Simulation summary

At the r2SCAN+rVV10 level, the (001) surface of wulfenite (PbMoO4) (I41/a) (9.0 Å film) shows an electron affinity of 4.35 eV.

According to r²SCAN, a sheet of orthorhombic GeS (Pnma) (1 layer) has an electron affinity of 3.23 eV. Experimentally, GeS (Pnma) has an electron affinity of 4.11 eV (photoemission ionisation energy minus band gap).

At the GGA-PBE level, a free-standing 2D crystal of germanium(II) bromide (GeBr$_2$) shows an electron affinity of 4.04 eV.

At the PBE+D3(BJ) level, a free-standing 2D crystal of ordered InSe$_{0.5}$S$_{0.5}$ (R3m) (thickness of 3 layers) (remark: doubtful) shows an electron affinity of 5.04 eV.

At the HSE06@PBE level, the (100) surface of beta-GaAlO$_3$ (11.9 Å slab) shows an electron affinity of 3.68 eV.

According to HSE06@PBE, the (001) surface of B1 rubidium fluoride (14.4 Å slab) has an electron affinity of 0.64 eV.

According to GGA-PBEsol, the (11$\bar{2}$0) surface of TlBiSeTe (R3m) (4.4 Å slab) has an electron affinity of 3.57 eV.

At the GGA-PBEsol level, the (11$\bar{2}$0) surface of ordered In$_{0.5}$Ga$_{0.5}$Sb (P3m1) (6.8 Å slab) shows an electron affinity of 4.40 eV.